FePd8 (I4/mmm) | PBEsol | elastic constant C13: 175.5 GPa | elastic constant C33: 254.6 GPa | elastic constant C44: 105.8 GPa | largest spin moment on one atom: 3.359 μB | Poisson's ratio (Hill average): 0.343 | longitudinal speed of sound in a polycrystal: 5.041 km/s
BaZn$_3$Al$_4$ (#123), Ge$_\text{Al}$ defect, on 1 of 16 sublattice sites | HSE06 | density of states within about 0.4 eV of the Fermi level: 0.283 states/eV per atom
Sc2NiAl (P4/mmm), (110) surface, 6.8 Å film | PBEsol+DMFT | largest lasting moment of a d shell in the paramagnet: 0.139 μB | largest instantaneous moment of a d shell: 1.040 μB | mass enhancement of the quasiparticles: 1.087
Nb$_2$RhAu$_2$ (010) surface (#71), 8.0 Å thick film | r2SCAN | calculated band gap: 0.00 eV
PdTaF6 (C2/m), sheet, 1 layer | r2SCAN+D3(BJ) | work function: 6.13 eV
ZrGaAl (#62), neutral Al$_\text{Zr}$ defect, 24-atom supercell, referenced to the pure elements | HSE06 (remark: doubtful: it includes the strain energy of another functional's geometry) | defect formation energy: 3.20 eV
SrVCoP$_2$ (#119) | PBEsol | transverse speed of sound in a polycrystal: 2.581 km/s | elastic Debye temperature: 335.1 K
ZrRh$_8$Sb$_2$ (#71) | HSEsol | calculated band gap: 0.00 eV
K2HgSnSe4 (I-42m), (100) surface, 12.0 Å film | PBEsol | calculated band gap: 1.73 eV; vs experimental value: bulk K2HgSnSe4 (tetragonal): band gap 2.01 eV
Hf$_6$FeNi (100) surface (#139), 11.2 Å thick film | PET-OMat-S (machine-learned potential) | surface energy: 1.54 J/m2
CoNi4Si10 (I4/m) | HSE06 | density of states within about 0.4 eV of the Fermi level: 0.148 states/eV per atom
scheelite-type BaMoO4 (I41/a), Ti substituting for Mo, 1 in 4 | HISS | calculated gap between filled and empty levels: 3.324 eV | net spin moment of the cell: 2 μB | largest spin moment on one atom: 0.814 μB
MgCuVO$_4$ (#63) | HSE06 | lattice constant a: 5.692 Å | lattice constant b: 8.677 Å | lattice constant c: 6.281 Å; vs experimental value: a = 5.693, b = 8.706, c = 6.279 Å (single crystal, single-crystal X-ray diffraction, on the paper's own axes)
MgAg$_3$, (0001) slab, thickness t ≈ 7 Å | PBEsol | lattice constant a: 5.756 Å | mean distance to the nearest neighbour: 2.869 Å | height between the outermost atoms: 4.876 Å
HfTi2SiC4 (P3m1), Zr substituting for Ti (site 1 of 2), 1 in 8 | PET-OMat-S (machine-learned potential) | substitution energy: 0.14 eV
Rb2ScSbTe4 (P2/m) | LDA | volume: 33.7 Å³/atom